First-principles data

Q: What does Stillinger-Weber (force field) give for Cd5ZnS2Te4 in Cm, No. 8?
A: The average volume per atom is 29.7 Å³/atom.

Q: What does DFT-r2SCAN give for CaAuBi in P6_3/mmc, No. 194 (at a pressure of 8 GPa)?
A: The average volume per atom is 23.7 Å³/atom.
In the lab, CaAuBi (F-43m) at ambient pressure shows a volume of 26.80 Å³/atom (diffraction).

Task: estimate the DFT-r2SCAN result for InSbCl6 in C2/m, No. 12.
Answer: average volume per atom 29.4 Å³/atom

Task: estimate the GFN1-xTB (tight binding) result for NiRu7 in P-6m2 (-1% biaxial strain in the (10-10) plane).
Answer: average volume per atom 13.7 Å³/atom

Task: estimate the rev-vdW-DF2 result for BiSbP2Te6 in Cm, No. 8 ((100) biaxial strain, ε = -3%).
Answer: average volume per atom 29.5 Å³/atom

Q: What does PET-OMAD-S (machine-learned potential) give for Ag2InGaSe4 in I-4, No. 82?
A: The average volume per atom is 26.8 Å³/atom.

Task: estimate the DFT-PBEsol result for TiCrIr6 in P4/mmm, No. 123.
Answer: average volume per atom 13.8 Å³/atom

Q: What does PBEsol+D3 give for MgHg2Zn3Te6 in Pmm2, No. 25 (at a pressure of 3 GPa)?
A: The average volume per atom is 29.1 Å³/atom.

Q: What does PET-OMat-S+D3(BJ) (machine-learned potential) give for Ba4PbSeI2 in P2/m?
A: The average volume per atom is 43.0 Å³/atom.

Q: What does SevenNet-l3i5 (machine-learned potential) give for LaIrPtSi2 in P4/nmm?
A: The average volume per atom is 18.1 Å³/atom.

Q: What does DFT-PBEsol give for TaNb2MoW12 in Fmmm, No. 69 (at a pressure of 8 GPa)?
A: The average volume per atom is 15.5 Å³/atom.

Task: estimate the DFT-HSE06 result for Zr3Se in Cmcm, No. 63 (+4.5% [010] uniaxial strain).
Answer: average volume per atom 21.0 Å³/atom

Task: estimate the WC result for PtNi3Si2 in P-6m2, No. 187.
Answer: average volume per atom 11.9 Å³/atom

Task: estimate the rev-vdW-DF2 result for Nb3AsS6 in P21/m.
Answer: average volume per atom 18.2 Å³/atom

Task: estimate the MACE-MPA-0 (machine-learned potential) result for Ni2AgPb in P4/mmm, No. 123.
Answer: average volume per atom 15.7 Å³/atom

Task: estimate the optB88-vdW result for Sc2CF2 in P-3m1, No. 164.
Answer: average volume per atom 12.5 Å³/atom

Task: estimate the DFT-r2SCAN result for Cr3W6Mo2 in C2/m, No. 12.
Answer: average volume per atom 14.8 Å³/atom

Task: estimate the DFT-r2SCAN result for PtCo2 in Fd-3m (spins parallel).
Answer: average volume per atom 12.4 Å³/atom

Task: estimate the HSE06+D3(BJ) result for CH3SiNO in Pnma.
Answer: average volume per atom 12.6 Å³/atom

Task: estimate the DFT-r2SCAN result for Li8Sn in I4/mmm, No. 139.
Answer: average volume per atom 19.3 Å³/atom

Task: estimate the DFT-r2SCAN result for K2BaIrO4 in I-4m2, No. 119 ((001) biaxial strain, ε = -1%).
Answer: average volume per atom 17.4 Å³/atom

Task: estimate the PET-OMAD-S+D3(BJ) (machine-learned potential) result for Mg3S2Se in Cm, No. 8.
Answer: average volume per atom 23.0 Å³/atom

Task: estimate the DFT-r2SCAN result for Sr2IrO4 in I4/mmm, No. 139.
Answer: average volume per atom 13.8 Å³/atom
As measured, Sr2IrO4 (I41/acd) has a volume of 13.89 Å³/atom (diffraction).

Task: estimate the MACE-MPA-0 (machine-learned potential) result for Ga2AlN3 in Cm, No. 8 (Cm atomic arrangement with 50% mixed pairs).
Answer: average volume per atom 11.4 Å³/atom

Q: What does DFT-PBEsol give for AuBi3O6 in P2/m, No. 10?
A: The average volume per atom is 15.2 Å³/atom.

Q: What does DFT-r2SCAN give for cubic inverse perovskite Ca3GeO (at a pressure of 1 GPa)?
A: The average volume per atom is 20.7 Å³/atom.
Experiment gives Ca3GeO (Pm-3m) at ambient pressure a volume of 21.14 Å³/atom (diffraction).

Task: estimate the DFT-r2SCAN result for Hf2Pd3Si4 in P-3m1.
Answer: average volume per atom 17.9 Å³/atom

Task: estimate the PET-OMat-S (machine-learned potential) result for Fe2Ni5Pd5 in Pmm2, No. 25 (Pmm2 atomic arrangement with 67% mixed pairs).
Answer: average volume per atom 13.0 Å³/atom

Task: estimate the DFT-PBEsol result for LuNi5 in P6/mmm, No. 191 (+1% [0001] uniaxial strain).
Answer: average volume per atom 12.8 Å³/atom
In experiments on unstrained LuNi5 (P6/mmm), the volume is 13.39 Å³/atom (diffraction).

Task: estimate the DFT-r2SCAN result for Cu7PtIn in Imm2, No. 44.
Answer: average volume per atom 13.0 Å³/atom

Q: What does DFT-r2SCAN give for Pb2ZnSeTe2 in I4/mmm, No. 139?
A: The average volume per atom is 31.3 Å³/atom.

Task: estimate the HSE06+D3(BJ) result for C22H14N2 in P21/c (at 1 GPa).
Answer: average volume per atom 8.6 Å³/atom
Experiment gives C22H14N2 (P21/c) at ambient pressure a volume of 9.59 Å³/atom (293 K, diffraction).